First-principles data

crystal	space group	system	functional	result	expt.
Be3Hg2ZnTe6	P3m1	-	PET-MAD-S 1.6 (machine-learned potential)	min. optical phonon freq. at Γ (imag. as negative) 20.82 cm⁻¹	-
HfTiB2	Pmc21	-3% biaxial strain parallel to (001)	DFT (PBEsol)	average volume per atom 11.1 Å^3/atom	-
A15 Ta3Au	Pm-3n	-0.75% biaxial strain in the (001) plane	EAM (force field)	average volume per atom 18.8 Å^3/atom	unstrained Ta3Au (Pm-3n): volume = 17.78 Å³/atom (diffraction)
Pb2BeSn2Te5	P4mm	-	r2SCAN meta-GGA	E_f -0.01 eV/atom	-